Q: What does r2SCAN+rVV10 give for AlSbSiO6 [#19]?
A: The atomic volume is 10.1 A^3/atom.

Task: estimate the DFT-r2SCAN result for titanium monosilicide [#63].
Answer: atomic volume 14.8 A^3/atom

Task: estimate the r2SCAN+rVV10 result for KZnC13NF4 [#1] (spin-restricted).
Answer: atomic volume 13.2 A^3/atom

Task: estimate the r2SCAN+rVV10 result for promethium(III) bromide [#148].
Answer: atomic volume 36.7 A^3/atom

Task: estimate the DFT-r2SCAN result for FeGaAl [#43] (spin-restricted).
Answer: atomic volume 12.6 A^3/atom

Q: What does DFT-r2SCAN give for YMn4C3 [#123]?
A: The atomic volume is 11.0 A^3/atom.

Q: What does r2SCAN+rVV10 give for Ag3ScZrTe5 [P21/m]?
A: The atomic volume is 26.3 A^3/atom.

Q: What does r2SCAN+U give for V2MoO5 [#15]?
A: The atomic volume is 11.0 A^3/atom.

Task: estimate the DFT-r2SCAN result for Mn3Ni [#129].
Answer: atomic volume 13.5 A^3/atom

Q: What does r2SCAN+rVV10 give for alpha-tellurium dioxide [#92]?
A: The atomic volume is 14.6 A^3/atom.
Measurements on it find a volume of 14.70 Å³/atom (diffraction).

Q: What does DFT-r2SCAN give for La2BeO4 [#122]?
A: The atomic volume is 15.5 A^3/atom.

Q: What does DFT-r2SCAN give for Ta3Ni2Ga [#12]?
A: The atomic volume is 14.8 A^3/atom.

Task: estimate the r2SCAN+rVV10 result for HfTiSbSe6 [P-1].
Answer: atomic volume 25.6 A^3/atom

Task: estimate the r2SCAN+rVV10 result for MgMnTa2Se6 [#146].
Answer: atomic volume 22.0 A^3/atom

Task: estimate the r2SCAN+rVV10 result for CrSeI [Pmmn].
Answer: atomic volume 27.4 A^3/atom

Task: estimate the DFT-r2SCAN result for CsK2LiGe3Si [#62].
Answer: atomic volume 31.2 A^3/atom